DFT-r2SCAN run on Sc5Sb4Te [Immm, No. 71] finished: formation energy from the elements = -1.19 eV per atom
DFT-r2SCAN run on tetragonal diiron boride finished: electronic DOS in a window of about ±0.2 eV centered on the Fermi energy = 0.473 states/eV per atom, spin polarization near E_F = -52.63 %, largest local spin magnetic moment μ_spin = 2.440 μ_B; vs lab value: ordered moment 1.9 μB (tetragonal CuAl2-type, for Fe)
WC run on Pb3Si13 [R3m, No. 160] finished: electronic DOS in a window of about ±0.4 eV centered on the Fermi energy = 0.155 states/eV per atom
HISS run on Al2TaC2 [Immm, No. 71], at 3 GPa finished: atomic volume = 11.5 Å³/atom